HSE06 run on Ti₃MoAl₂ (P-3m1), (11-20) slab, 8.9 Å film finished: calculated VBM–CBM gap = 0.00 eV
HSE06 run on LaSb2 (P4/nmm) finished: calculated VBM–CBM gap = 0.00 eV; vs experiment: LaSb2 (Cmce): band gap = 0 eV (a metal, no gap)
PBEsol run on ScZr₂Au₆ (C2/m), (100) slab, 6.5 Å film finished: calculated VBM–CBM gap = 0.00 eV
HSE06 run on LaInAl (P-6m2), (11-20) slab, 11.9 Å film finished: calculated VBM–CBM gap = 0.00 eV
HSE06 run on CsRb₂TaS₂Se₂ (Fmm2) finished: calculated VBM–CBM gap = 3.39 eV
HSE06 run on MgSeO₄ (I-4), (100) slab, 13.5 Å film finished: calculated VBM–CBM gap = 5.35 eV
HSEsol run on YTe2, (100) film, about 11 Å thick, with S for the outermost Te finished: calculated VBM–CBM gap = 0.00 eV
rVV10 run on ZrPt₂S₆ (C2/m) finished: calculated VBM–CBM gap = 0.69 eV
PBEsol+D3(BJ) run on CaC₆ (R-3m) finished: calculated VBM–CBM gap = 0.00 eV; vs experiment: band gap = 0 eV (a metal, no gap)
LDA run on InAl₈ (I4/mmm), (001) slab, 6.0 Å film finished: calculated VBM–CBM gap = 0.00 eV
PBEsol run on Cu₄MnNiGe₂S₈ (Amm2) finished: calculated VBM–CBM gap = 0.00 eV
HSE06 run on RbH2OF (Pnma), (010) surface, 4.1 Å film (remark: doubtful: the cells may differ in a second way, such as a distortion that only some of them made, so their differences needn't come from the stated change) finished: calculated VBM–CBM gap = 6.57 eV
PBEsol run on MgNi₅ (Cmmm) finished: calculated VBM–CBM gap = 0.00 eV
HSE06 run on MgZn2S3 (Cmc21) finished: calculated VBM–CBM gap = 3.77 eV
HISS run on NbNi₂Al (P4/mmm), (110) slab, 13.7 Å film finished: calculated VBM–CBM gap = 0.00 eV; vs experiment: bulk NbNi2Al (Fm-3m): band gap = 0 eV (a metal, no gap)
r2SCAN run on ordered Ga₀.₄Al₀.₆P (Cm) finished: calculated VBM–CBM gap = 1.91 eV